First-principles data

When hexagonal Gd2In [P63/mmc] is calculated with DFT (PBEsol), the magnetization M is 5.00 μB/atom. When sarcopside-type Ni3O8P2 is calculated with LDA+U, the magnetization M is 0.46 μB/atom. We ran DFT (PBEsol) on a 2D sheet of Bi2MnS4 (-1% biaxial strain in its plane) and found that its magnetization M is 0.71 μB/atom. When tetragonal FeMnNi6 [P4/mmm] is calculated with DFT (PBEsol), the magnetization M is 1.21 μB/atom. When L10 FeNi [P4/mmm] (+2% biaxial strain in the (001) plane) is calculated with DFT-LDA, the magnetization M is 1.58 μB/atom. As measured, unstrained Fe0.5Ni0.5 (alloy, Fm-3m) has a saturation moment per atom of 1.69 μB (experimental value quoted from Swartzendruber et al.). We ran DFT (PBE) on monoclinic Nb2S8TiV [Cm] and found that its magnetization M is 0.10 μB/atom. When trigonal CrMoN2 [P-3m1] (on the lattice of NbMoN2) is calculated with AM05, the magnetization M is 0.00 μB/atom. We ran DFT (r2SCAN) on Mn6AlGaC2 [Fm-3m] (spins alternating (111) planes) and found that its magnetization M is 0.00 μB/atom. We ran SCAN on orthorhombic MnW [Cmm2] and found that its magnetization M is 0.78 μB/atom. When orthorhombic Ga2MnTi [Cmmm] (+2.25% biaxial strain in the (001) plane) is calculated with DFT (r2SCAN), the magnetization M is 0.73 μB/atom. When monoclinic O8TiV3 [C2/m] (+2.25% shear strain between [100] and [010]) is calculated with DFT (PBEsol), the magnetization M is 0.25 μB/atom. When rhombohedral FeNi4Ru3 [R-3m] is calculated with LAK, the magnetization M is 1.08 μB/atom. When a sheet of RuFeBr6 (+0.8% biaxial strain in its plane) is calculated with DFT (PBE), the magnetization M is 0.61 μB/atom. When tetragonal AgCoGe2La [I-4m2] is calculated with DFT (PBEsol), the magnetization M is 0.26 μB/atom. We ran DFT (PBE) on tetragonal CoNiO6Sr2 [P4/mmm] (-2.4% biaxial strain in the (100) plane) and found that its magnetization M is 0.39 μB/atom. We ran DFT (PBEsol) on orthorhombic Cl4CuRb2 [Cmce] (-1% biaxial strain in the (001) plane) and found that its magnetization M is 0.13 μB/atom. We ran DFT-LDA on monoclinic B2MnNiP2 [Pm] and found that its magnetization M is 0.27 μB/atom. We ran DFT (PBE) on trigonal S2Se2VW [P3m1] and found that its magnetization M is 0.14 μB/atom. We ran DFT (PBE) on monoclinic MnNa5O5 [C2/c] (spins alternating (001) planes) and found that its magnetization M is 0.00 μB/atom. When hexagonal CoGeTi [P-62m] (+0.75% biaxial strain in the (0001) plane) is calculated with DFT (PBEsol), the magnetization M is 0.00 μB/atom. We ran DFT-LDA on tetragonal Al2FeLa3O9 [P4/mmm] and found that its magnetization M is 0.15 μB/atom. We ran DFT (PBE) on cubic Al2Co6Y3 [Im-3m] and found that its magnetization M is 0.40 μB/atom. We ran DFT (r2SCAN) on PdNi3 [P4/mmm] and found that its magnetization M is 0.65 μB/atom. In experiments on Ni0.75Pd0.25 (alloy, Fm-3m), the saturation moment per atom is 0.59 μB. We ran DFT (PBE) on rhombohedral Cr6Fe7Hf13 [R-3m] and found that its magnetization M is 0.28 μB/atom.